With DFT (PBEsol), we obtain for Rb6OTe2 (P-3m1, trigonal) a cell volume per atom of 36.1 Å³ per atom. Calculations on ZrHfCSb (P-6m2, hexagonal) with DFT (PBEsol) yield a cell volume per atom of 17.2 Å³ per atom. With DFT (r2SCAN), we obtain for SnIn2Se5 (P1, triclinic) a cell volume per atom of 33.6 Å³ per atom. As measured, Li2ZnBr4 (Pnma) has a volume of 24.79 Å³/atom (diffraction). Calculations on Li2ZnBr4 (P-42m) with PBEsol+U+D3(BJ)-ATM yield a cell volume per atom of 25.0 Å³ per atom.